Calculated properties

Task: estimate the PBE+U result for Ba4Fe2In2O9 (Fmmm, #69).
Answer: formation energy from the elements -2.36 eV per atom

Q: What does PET-MAD-S 1.6+D3(BJ) (machine-learned potential) give for InSc2N3 (Immm)?
A: The formation energy from the elements is -1.53 eV per atom.

Task: estimate the DFT (PBEsol) result for BiScO3 (P4mm).
Answer: formation energy from the elements -2.34 eV per atom

Task: estimate the DFT (PBEsol) result for BaGaBO3F2 (P-62c).
Answer: formation energy from the elements -2.85 eV per atom

Q: What does DFT (PBEsol) give for TiNbVN3 (Imm2, #44)?
A: The formation energy from the elements is -1.45 eV per atom.

Task: estimate the PW91 result for GeBiSbTe4 (I-4m2).
Answer: formation energy from the elements -0.02 eV per atom

Q: What does r2SCAN meta-GGA give for ordered Cd0.125Hg0.875S0.75Te0.25 (P3m1, #156) (remark: doubtful: it includes the strain energy of another functional's geometry)?
A: The formation energy from the elements is -0.28 eV per atom.

Task: estimate the PBE+U result for FeCoMn4O8 (F-43m, #216).
Answer: formation energy from the elements -1.83 eV per atom

Q: What does DFT (PBEsol) give for ordered Ge0.375Si0.625 (Cm, #8)?
A: The formation energy from the elements is 0.01 eV per atom.

Task: estimate the DFT (PBE) result for ordered CdS0.25Se0.25Te0.5 (P3m1, #156).
Answer: formation energy from the elements -0.53 eV per atom

Task: estimate the MACE-MPA-0 (machine-learned potential) result for Ir6AgNi (P-6m2, #187).
Answer: formation energy from the elements 0.28 eV per atom

Q: What does DFT (PBEsol) give for trigonal yttrium oxyfluoride (initial structure: R-3m)?
A: The formation energy from the elements is -3.96 eV per atom.
In the lab, YOF (R-3m) shows a formation enthalpy of -1235 kJ/mol (powder, 298 K, oxide melt drop solution calorimetry).